1. Cd4SSeTe2 (space group I-42m): TASK hole mass (harmonic mean over directions) 0.325 m_e
2. Ga4PAsSb2 (space group Pmm2): PBEsol calculated band gap 0.15 eV
3. Mo3S2Te4 (space group P3m1): r2SCAN+rVV10 lowest optical phonon at the zone centre (negative if imaginary) 12.94 cm⁻¹
4. NaLi7O4 (space group Imm2): HSE06 mean distance from Na to its 3 nearest neighbours 2.165 Å
5. TiNiGe (space group P-6m2): HSE06 (remark: without LO-TO splitting) highest zone-center phonon frequency 298 cm⁻¹
6. V2Re (space group P-3m1): PBEsol volume 13.4 Å³ per atom
7. Cd2MgSe2Te (space group P3m1): r2SCAN volume 30.3 Å³ per atom
8. LuRu2B2 (space group I4/mmm): SevenNet-l3i5 (machine-learned potential) (remark: doubtful: this method may have relaxed the cell to another structure than the given one) bulk modulus 194 GPa
9. V2Ag5Au3 (space group Amm2): r2SCAN volume 17.0 Å³ per atom
10. Al3BSbAs3 (space group Amm2): r2SCAN mean distance from As to its nearest neighbour 2.236 Å
11. LiAg3TiSeS3 (space group R3m): PBEsol+U volume 22.9 Å³ per atom
12. KCu3SSe (space group P3m1): LDA hole mass (harmonic mean over directions) 0.501 m_e
13. Mg2Zn2SSe3 (space group P3m1), +1% uniaxial strain along [11-20]: r2SCAN energy relative to the unstrained cell 0.451 meV/atom, uniaxial stress, positive in tension 0.608 GPa
14. Li2TlSbO4 (space group I-42m): r2SCAN+D4 (remark: without LO-TO splitting) highest zone-center phonon frequency 706 cm⁻¹
15. 4H-Ag (space group P63/mmc), +1.2% uniaxial strain along [11-20]: HSE06 calculated band gap 0.00 eV [experiment: unstrained Ag (phase not stated): band gap = 0 eV (a metal, no gap)]
16. SrIrZn2 (space group R3m), -3% biaxial strain in the (0001) plane: HSE06 density of states within about 0.2 eV of the Fermi level 0.293 states/eV per atom, mean Fermi velocity 5.538 10⁵ m/s, energy relative to the unstrained cell 28.32 meV/atom, mean in-plane stress, positive in tension -6.797 GPa
17. Y2RuAgC (space group P4/mmm): PBEsol formation energy -0.40 eV per atom
18. antiperovskite Ni3MgC: WC calculated band gap 0.00 eV [experiment: band gap = 0 eV (perovskite, a metal, no gap)]
19. Sc4Pt3 (space group R-3m): r2SCAN+SOC density of states within about 0.2 eV of the Fermi level 0.485 states/eV per atom
20. BaHgSn (space group P-6m2): r2SCAN volume 34.6 Å³ per atom [experiment: BaHgSn (P63/mmc): volume = 33.17 Å³/atom (diffraction)]
21. Mo2Co2PtNi (space group P4/mmm): r2SCAN density 11.99 g/cm³, mean distance to the nearest neighbour 2.507 Å, lattice constant a 3.124 Å, lattice constant c 8.002 Å, mean distance from the Mo site to its 8 nearest neighbours 2.537 Å
22. Cs4Cu3Ag (space group Pmm2), +2% biaxial strain in the (001) plane: r2SCAN+D3(BJ)-ATM mean in-plane stress, positive in tension 0.414 GPa
23. La2TaNb3Ir4 (space group C222): OFR2 density of states within about 0.4 eV of the Fermi level 0.640 states/eV per atom, energy of mixing from LaTa2Ir2 and LaNb2Ir2 in the I4/mmm structure 0.517 meV/atom
24. LaPdAs (space group I4_1md): HSE06 elastic constant C33 185.2 GPa, elastic constant C44 29.69 GPa, Poisson's ratio (Hill average) 0.333, longitudinal speed of sound in a polycrystal 4.385 km/s, transverse speed of sound in a polycrystal 2.192 km/s, elastic Debye temperature 258.9 K
25. Y6Zn3AlGa2 (space group Immm), +3.6% uniaxial strain along [001]: r2SCAN+D3(BJ)-ATM density of states within about 0.4 eV of the Fermi level 0.570 states/eV per atom, energy relative to the unstrained cell 10.10 meV/atom, uniaxial stress, positive in tension 3.988 GPa
26. Cs2MnCl4Br2 (space group I4/mmm): AM05+U+SOC mean electron effective mass 0.98 electron masses
27. AuPS2 (space group Pm), -1% biaxial strain in the (100) plane: rev-vdW-DF2 energy relative to the unstrained cell 1.662 meV/atom, mean in-plane stress, positive in tension -1.204 GPa
28. ScTaB2 (space group Amm2): optB88-vdW density of states within about 0.2 eV of the Fermi level 0.460 states/eV per atom, mean Fermi velocity 4.085 10⁵ m/s
29. Bi3O4I (space group P4/mmm): BEEF-vdW mean electron effective mass 0.23 electron masses
30. Hg4ZnSe4Te (space group Imm2): Stillinger-Weber (force field) shear modulus (Hill average) 19.43 GPa, Young's modulus (Hill average) 51.89 GPa, Poisson's ratio (Hill average) 0.336, longitudinal speed of sound in a polycrystal 3.184 km/s, transverse speed of sound in a polycrystal 1.583 km/s, elastic Debye temperature 174.0 K
31. Ba3NF3 (space group P2_1/m): PBEsol transverse speed of sound in a polycrystal 2.003 km/s, elastic Debye temperature 237.3 K
32. MgLaAlPb2 (space group P3m1): PBEsol volume 28.5 Å³ per atom